r²SCAN+rVV10 predicts that the (110) surface of AlCoCuW in P4mm (film thickness 5.9 Å) has a magnetic moment of 0.33 μB/atom.
In experiments on MnSi (P213), the saturation moment per atom is 0.2 μB (B20, spontaneous moment per Mn; helimagnetic in zero field). PW91 gives B20 MnSi in P213 a magnetic moment of 0.47 μB/atom.
LDA (VWN)+U gives a two-dimensional (2D) nanosheet of CdCl2-type Cl$_2$Mn (1L) (remark: not the ground state) a magnetic moment of 1.67 μB/atom.
DFT-LDA predicts that the (110) surface of B$_2$CoFe$_3$ in Fmm2 (film thickness 7.0 Å) has a magnetic moment of 1.05 μB/atom.
r2SCAN meta-GGA predicts that the (111) surface of GdPt3 in Pm-3m (7.1 Å film) has a magnetic moment of 1.76 μB/atom.
r2SCAN meta-GGA predicts that CrF$_4$Li in P2/m has a magnetic moment of 0.50 μB/atom.
DFT-LDA gives A-type Gd$_2$O$_3$ a magnetic moment of 2.80 μB/atom.
PBE+D3(BJ) predicts that a sheet of VSnSe4 in P2/m (1 layer) has a magnetic moment of 0.15 μB/atom.
DFT (PBEsol) gives a slab cut parallel to the (110) plane of CoPt (approx. thickness 11 Å, Pd instead of the outermost Pt) a magnetic moment of 1.13 μB/atom.
DFT (PBEsol) gives the (010) surface of FeCoB2 in Pmc21 (11.7 Å film) a magnetic moment of 0.33 μB/atom.
PW91 predicts that BaMnO$_6$SrZr in Pmmm (remark: not the ground state) has a magnetic moment of 0.30 μB/atom.
r2SCAN meta-GGA gives a two-dimensional (2D) nanosheet of MnPtS$_4$ in P2/m (1L) a magnetic moment of 0.50 μB/atom.
DFT-LDA gives the (11$\bar{2}$0) surface of CoPd in R$\bar{3}$m (film thickness 4.0 Å) a magnetic moment of 1.15 μB/atom.
Experimentally, Fe0.5Ni0.5 (alloy, Fm-3m) has a saturation moment per atom of 1.69 μB (experimental value quoted from Swartzendruber et al.). DFT (PBEsol) predicts that L10 FeNi in P4/mmm has a magnetic moment of 1.62 μB/atom.
MS2 gives LaEuV2O8 in I-4m2 a magnetic moment of 0.50 μB/atom.
DFT (PBE) gives CoH$_3$Zr in Cmcm a magnetic moment of 0.15 μB/atom.
DFT (PBEsol) predicts that B$_2$CoFeNi$_2$ in Fmm2 has a magnetic moment of 0.44 μB/atom.
In the lab, Bi2EuMg2 (P-3m1) shows a saturation moment per atom of 1.36 μB (trigonal CaAl2Si2-type, single crystal, 2 K, SQUID magnetometry). r²SCAN+D4 gives Bi$_2$EuMg$_2$ in P$\bar{3}$m1 a magnetic moment of 1.40 μB/atom.
DFT (PBE) predicts that the (11-20) surface of RhCu in P-6m2 (5.3 Å film) (remark: doubtful) has a magnetic moment of 0.45 μB/atom.
DFT (PBEsol) gives the (111) surface of L12 PrPt$_3$ (film thickness 4.7 Å) a magnetic moment of 0.39 μB/atom.
rev-vdW-DF2 gives a two-dimensional (2D) nanosheet of BrFe$_2$P in P4mm (3 monolayers) a magnetic moment of 1.12 μB/atom.
DFT (PBE) predicts that the (110) surface of CoNiPt$_2$ in Pmmm (film thickness 6.4 Å) has a magnetic moment of 0.88 μB/atom.
r2SCAN meta-GGA predicts that ClFTi in P6$_3$/mmc has a magnetic moment of 0.41 μB/atom.
HSEsol predicts that B$_6$Mn$_2$Ti in R$\bar{3}$m has a magnetic moment of 0.67 μB/atom.
DFT (PBEsol) gives Co$_3$Si in P6$_3$/mmc a magnetic moment of 0.72 μB/atom.
DFT (PBE) gives the (11-20) surface of EuGe2 in P6/mmm (4.4 Å film) a magnetic moment of 2.29 μB/atom.
When CrNaSe2 (R-3m) is measured, the saturation moment per atom is 0.75 μB (single crystal, in a saturating field, 2 K, SQUID magnetometry). r2SCAN meta-GGA gives CrNaSe$_2$ in R$\bar{3}$m a magnetic moment of 0.75 μB/atom.
DFT-LDA gives Co$_2$Fe$_3$ in R$\bar{3}$m a magnetic moment of 2.12 μB/atom.
DFT (PBE) predicts that CoMnNiPd in Pmm2 has a magnetic moment of 1.55 μB/atom.
PBE+D3(BJ) gives a two-dimensional (2D) nanosheet of BrPV in P3m1 (3 monolayers) a magnetic moment of 0.33 μB/atom.
DFT-LDA gives the (110) surface of FeNi$_2$Pt in Pmmm (film thickness 8.4 Å) a magnetic moment of 1.13 μB/atom.
DFT-LDA gives the (110) surface of B2 CoFe in Pm-3m (7.9 Å film) a magnetic moment of 2.21 μB/atom.